## PtCuPd4Fe2 [Cmmm, #65], 12 GPa
DFT-r2SCAN results
cell volume per atom: 13.3 A^3/atom

## TiZrHfMg3N6 [C2, #5]
DFT-HSE06 results
calculated E_gap: 1.78 eV

## Mo3ZrCN3 [Amm2, #38]
DFT-PBEsol results
heat of formation: -0.58 eV/atom

## Zn3Cu2PtZr3 [P-62m, #189]
DFT-HSE06 results
calculated E_gap: 0.00 eV

## IrGd [P6_3/mmc, #194]
DFT-HSE06 results
calculated E_gap: 0.00 eV

## Ca8N4Se [F-43m, #216]
DFT-HSE06 results
cell volume per atom: 23.1 A^3/atom

## InCuTi2 [P4/mmm, #123]
DFT-HSE06 results
remark: doubtful: it includes the strain energy of another functional's geometry
heat of formation: -0.17 eV/atom

## AlWSrBaO6 [F-43m, #216]
LAK results
average DOS within approximately ±0.4 eV of the Fermi level: 0.476 states/eV per atom

## Cu2HgSnS4 [I-42m], -2.4% uniaxial strain along [100]
MACE-MPA-0 (machine-learned potential) results
lowest ω_opt(Γ) (< 0 if imaginary): 44.04 cm^-1

## Al5C3N [P6_3mc, #186], -1.5% equibiaxial strain in (10-10)
r²SCAN+D3(BJ)-ATM results
calculated E_gap: 0.93 eV
expt.: unstrained Al5C3N (alloy, P63/mmc): band gap 2.2 eV

## ordered ZrSiTe0.5Se0.5 [P4mm, #99]
DFT-PBEsol results
transverse sound velocity vt of the polycrystalline aggregate: 3.225 km/s
elastic Debye temperature θD: 393.2 K

## PdMgO3 [P6_322, #182]
SevenNet-l3i5 (machine-learned potential) results
lowest ω_opt(Γ) (< 0 if imaginary): 150.1 cm^-1

## CaBr3 [P-1, #2], lattice fixed to that of SrBr3
GW (G0W0 from r²SCAN) results
calculated lowest direct band-gap energy E_dir: 3.895 eV

## GaCdCuS3 [Cm, #8]
DFT-PBEsol results
G_VRH: 27.75 GPa
E_Hill: 74.27 GPa
Hill-averaged Poisson ratio: 0.338
polycrystalline P-wave velocity: 4.924 km/s
transverse sound velocity vt of the polycrystalline aggregate: 2.436 km/s

## Ba2CaB2Se5S [P1]
DFT-PBEsol results
remark: doubtful
average electron effective mass: 0.88 m0

## PdCo5 [P-3m1, #164], 10 GPa
WC results
average DOS within approximately ±0.2 eV of the Fermi level: 1.085 states/eV per atom
DOS spin polarization near EF: -69.95 %
maximum site-projected spin moment: 1.735 Bohr magnetons